Simulation summary

Task: estimate the DFT-PBEsol result for Cd1 S2 Zn1 [No. 156].
Answer: static dielectric constant ε0 9

Task: estimate the PET-OMat-S (machine-learned potential) result for Pt1 Si4 W1 Zr2 [No. 6].
Answer: lowest zone-centre optic mode frequency (negative when imaginary) 89.60 cm-1

In experiments on Co2Si (Pnma), the volume is 10.89 Å³/atom (diffraction).
Q: What does SevenNet-l3i5 (machine-learned potential) give for dicobalt silicide [No. 225]?
A: The average volume per atom is 12 Å³ per atom.

Q: What does DFT (LDA) give for 1T-platinum diselenide [No. 164] (+2.4% uniaxial deformation along [1-100], cell otherwise fixed)?
A: The mean density of states in a window of roughly ±0.2 eV centred on EF is 0.253 states/eV per atom, the total energy per atom referenced to zero strain is 6.609 meV atom⁻¹ and the uniaxial stress σ (positive in tension) is 4.299 GPa.